Computed values

quadruple perovskite Fe₄Cu₃CaO₁₂ [Im3̄, #204], pH: 13 / a Pourbaix diagram (r²SCAN+U, with tabulated energies of ions and oxides) / Gibbs free energy relative to the stable Pourbaix phases at 1.6 V and pH 13 0.00 eV atom⁻¹ / fraction of atoms, not counting oxygen and hydrogen, that pass into solution or the gas phase at pH 13 and a potential of 1.6 V 0.0 % / volume ratio of oxygen-containing solid products to the parent phase at pH 13 and 1.6 V 0.0
Mg₇Cu₂O₁₀ [C2/m, #12], pH: 13 / a Pourbaix diagram (r²SCAN+rVV10, with tabulated energies of ions and oxides) / Gibbs free energy relative to the stable Pourbaix phases at 1.6 V and pH 13 0.10 eV atom⁻¹ / fraction of atoms, not counting oxygen and hydrogen, that pass into solution or the gas phase at pH 13 and a potential of 1.6 V 0.0 % / volume ratio of oxygen-containing solid products to the parent phase at pH 13 and 1.6 V 1.8